Computed values

DFT (PBEsol) run on Ti2CaPbO6 (P4/mmm, No. 123) finished: lattice parameter along the a axis = 3.878 Å, c lattice constant = 7.767 Å, density ρ = 6.240 g/cc, avg. NN distance r_NN = 2.087 Å, minimum distance from Ti to its nearest neighbors = 1.902 Å, maximum distance from Ti to its first-shell neighbors = 1.982 Å
DFT (PBEsol) run on Cu2FeSnSe4 (I-42m), -0.5% uniaxial strain along [110] finished: lattice parameter along the a axis = 5.658 Å, c lattice constant = 11.12 Å, density ρ = 5.760 g/cc, avg. NN distance r_NN = 2.402 Å, minimum distance from Sn to its nearest neighbors = 2.635 Å, maximum distance from Sn to its first-shell neighbors = 2.639 Å [experimental value: unstrained Cu2FeSnSe4 (I-42m): a = 5.705 Å; unstrained Cu2FeSnSe4 (tetragonal, I-42m): density = 5.63 g/cm³ (X-ray density)]
rev-vdW-DF2 run on Ge2As2Te5 (P-3m1, No. 164), uniaxial [11-20] strain of +2% finished: lattice parameter along the a axis = 4.160 Å, c lattice constant = 16.50 Å, density ρ = 6.196 g/cc, avg. NN distance r_NN = 2.915 Å, minimum distance from Ge to its nearest neighbors = 2.958 Å, maximum distance from Ge to its first-shell neighbors = 2.997 Å [experimental value: unstrained Ge2As2Te5 (trigonal, P-3m1): a = 4.084, c = 17.01 Å, density = 6.3 g/cm³ (X-ray density)]
PBE+U run on pyrochlore V2Lu2O7 (Fd-3m, No. 227) finished: lattice parameter along the a axis = 9.980 Å [experimental value: a = 9.923 Å (cubic)]
DFT (PBE) run on SnSi5C6 (P3m1, No. 156), -1.2% equibiaxial strain in (0001) finished: lattice parameter along the a axis = 3.139 Å, c lattice constant = 15.72 Å, density ρ = 4.101 g/cc, avg. NN distance r_NN = 1.903 Å, minimum distance from C to its nearest neighbors = 1.846 Å, maximum distance from C to its first-shell neighbors = 2.050 Å
DFT (PBE) run on GaTe, two-dimensional (2D) nanosheet finished: lattice parameter along the a axis = 4.127 Å, avg. NN distance r_NN = 2.589 Å, z_max − z_min of the atomic positions = 5.026 Å
r2SCAN meta-GGA run on NbBa2InO6 (P4/mmm, No. 123), 3 GPa finished: lattice parameter along the a axis = 4.120 Å, c lattice constant = 8.366 Å, density ρ = 6.765 g/cc, avg. NN distance r_NN = 2.173 Å, minimum distance from Ba to its nearest neighbors = 2.831 Å, maximum distance from Ba to its first-shell neighbors = 3.044 Å
PBE+D3(BJ) run on AuTeI (P21/c) finished: lattice parameter along the a axis = 7.081 Å, length of lattice vector b = 7.533 Å, c lattice constant = 7.436 Å, density ρ = 7.857 g/cc, avg. NN distance r_NN = 2.686 Å, lattice parameter β (conventional cell) = 105.8 ° [experimental value: a = 7.313, b = 7.624, c = 7.255 Å (crystal structure determination, on the paper's own axes)]
DFT (PBE) run on HfZrSi4 (Pmma) finished: lattice parameter along the a axis = 3.671 Å, length of lattice vector b = 3.692 Å, c lattice constant = 14.69 Å, density ρ = 6.372 g/cc, avg. NN distance r_NN = 2.578 Å, minimum distance from Si to its nearest neighbors = 2.410 Å
DFT (PBE) run on ordered Cd0.5Zn0.5O (Cm, No. 8), -1.5% equibiaxial strain in (001) finished: lattice parameter along the a axis = 12.45 Å, length of lattice vector b = 3.392 Å, c lattice constant = 8.419 Å, density ρ = 6.051 g/cc, avg. NN distance r_NN = 2.063 Å, minimum distance from O to its nearest neighbors = 1.997 Å
DFT (PBE) run on BaSrIrO4 (I4mm) finished: lattice parameter along the a axis = 4.003 Å, c lattice constant = 13.16 Å, density ρ = 7.577 g/cc, avg. NN distance r_NN = 2.193 Å
DFT (PBEsol) run on NaCl-type LaAs finished: lattice parameter along the a axis = 6.113 Å, density ρ = 6.218 g/cc, avg. NN distance r_NN = 3.056 Å, minimum distance from La to its nearest neighbors = 3.056 Å, maximum distance from La to its first-shell neighbors = 3.056 Å [experimental value: a = 6.13 Å (NaCl type (B1))]
DFT (PBEsol) run on ordered ZnS0.5Se0.5 (P3m1, No. 156) finished: lattice parameter along the a axis = 3.881 Å, c lattice constant = 6.379 Å, density ρ = 4.825 g/cc, avg. NN distance r_NN = 2.352 Å
DFT (PBE) run on NbTiN2 (P4/mmm, No. 123) finished: lattice parameter along the a axis = 3.074 Å, c lattice constant = 4.336 Å, density ρ = 6.840 g/cc, avg. NN distance r_NN = 2.168 Å
r2SCAN meta-GGA run on ordered In0.5Al0.5N (P-6m2, No. 187) finished: lattice parameter along the a axis = 3.557 Å, c lattice constant = 4.603 Å, density ρ = 5.589 g/cc, avg. NN distance r_NN = 2.054 Å
DFT (PBE) run on Pt7NiGeSi7 (Pm), -1.2% uniaxial strain along [010] finished: lattice parameter along the a axis = 8.254 Å, length of lattice vector b = 3.562 Å, c lattice constant = 8.256 Å, density ρ = 11.61 g/cc, avg. NN distance r_NN = 2.413 Å, minimum distance from Si to its nearest neighbors = 2.367 Å